DFT results

According to revPBE+D3(BJ), a 2D sheet of SnCuO2 (space group #99) (1 layer) (remark: doubtful) has a work function of 5.00 eV.

According to PBE0, neutral V_Al in In2AlN3 (space group #36) (24-atom cell) has a calculated widest gap near the Fermi level of 1.778 eV, a calculated gap between filled and empty levels of 1.778 eV, a net spin moment of the cell of 3 μB and a largest spin moment on one atom of 0.558 μB.

At the HSE06 hybrid DFT level, the (11-20) surface of Al2PAs (space group R3m) (6.0 Å film) shows a calculated band gap of 0.98 eV.

At the DFT (PBEsol) level, a (111) surface slab of Co (about 8 Å thick) shows a lattice constant a of 2.451 Å, a mean distance to the nearest neighbour of 2.389 Å and a height between the outermost atoms of 5.902 Å.

According to rev-vdW-DF2, CdTeMoO6 (space group P-421m) has a volume of 14.1 Å³/atom. Measurements on CdTeMoO6 (P-421m) find a volume of 14.05 Å³/atom (diffraction).

According to DFT (PBE), Be4NiSi (space group #216) (remark: doubtful) has a density of states within about 0.4 eV of the Fermi level of 0.260 states/eV per atom.

According to r2SCAN meta-GGA, N_H in ε-ZrH2 (space group #139) (1 in 32) has a substitution energy of -1.49 eV.

According to DFT (PBEsol), a LaCuGe(11-20) slab (space group #194) (6.4 Å film) has a surface energy of 1.44 J/m2.

According to DFT (PBEsol), the (10-10) surface of wurtzite ZnO (space group P63mc) (8.4 Å film) has an ionization energy of 5.85 eV. In the lab, it shows an ionisation energy of 7.82 eV ((10-10) face).

At the DFT (PBEsol) level, Ga substituting for Al in SrAlSi (space group P-6m2) (1 in 8) shows a density of states within about 0.4 eV of the Fermi level of 0.389 states/eV per atom.

At the DFT (PBEsol) level, 3C-SiC (space group #216) shows a highest zone-centre vibration of the computed cell of 812.5 cm⁻¹.

At the DFT (PBE) level, a TiPtSi2(100) slab (space group #31) (8.1 Å film) shows a mean distance to the nearest neighbour of 2.514 Å, a distance between the film's outermost nuclei of 6.278 Å and a shortest distance between two atoms of 2.464 Å.

According to SevenNet-0 (machine-learned potential), BaSrIn2O5 (space group #8) has a bulk modulus of 96 GPa.

According to DFT (PBEsol), neutral Si_C (3-fold site) in WSiC2 (space group #186) (32-atom cell) has a density of states within about 0.4 eV of the Fermi level of 0.408 states/eV per atom.

According to AM05, La2ScS3 (space group #71) has a density of states within about 0.4 eV of the Fermi level of 0.561 states/eV per atom.

At the DFT (PBEsol) level, AlB4N4P (space group #160) shows a density of states within about 0.4 eV of the Fermi level of 0.037 states/eV per atom.